Computed values

Within DFT-r2SCAN, Pb3O4 [#55] is found to have a net magnetic moment μ of 0.00 μB per atom.
TbTiO3Br [#12] was studied in DFT-HSE06 (remark: 4f levels left out), where its computed direct gap Eg^dir equals 4.40 eV and its computed band gap including spin-orbit coupling equals 4.29 eV.
Within RPBE, the (1 0 0) facet of Eu3InO [#221] is found to have an Ead of H using RPBE of -0.63 eV.
In experiments on NaNbO3 (Pbcm), the smallest direct gap is 4.45 eV (295 K, spectroscopic ellipsometry) and the band gap is 3.4 eV (approximate typical value). In experiments on NaNbO3 (orthorhombic, Pbcm), the density is 4.55 g/cm³. Within DFT-HSE06, ilmenite NaNbO3 is found to have a computed direct gap Eg^dir of 5.77 eV, a computed band gap including spin-orbit coupling of 5.75 eV, a ρ_calc of 4.22 g cm⁻³ and a decomposition energy ΔEd (compound minus competing phases) of -61 meV/atom.
Within DFT-r2SCAN, ZrTaN2 [#123] is found to have an elongation ratio of the Wulff shape of 1.11, a flatness of the equilibrium crystal habit of 1, a Wulff area fraction of the main facet family of 59 %, a mean specific surface energy of the Wulff polyhedron of 1.48 J/m2, a formation energy of a 5 nm nanoparticle of -1.291 eV/atom and a sphericity Ψ of the equilibrium particle shape of 0.86.
Within r2SCAN+rVV10, Sr4Sn2Se9 [Pbam] is found to have a ΔHf of -1.47 eV/atom.
V_Ir (q = 0) in La23Mg4Ir7 [#186] was studied in DFT-r2SCAN, where its vacancy-induced change in total magnetic moment equals 1.12 Bohr magnetons.
Within the study of a defect (r2SCAN+rVV10, against HSE06's band edges), P on S's site in MgHg2S3 [Imm2] is found to have an E_f(defect) at EF = (EV + EC)/2 for the most favorable chemical potentials of 1.57 eV and a defect formation energy E_f (most stable site, EF at mid-gap, growth conditions favoring the defect) of 1.57 eV.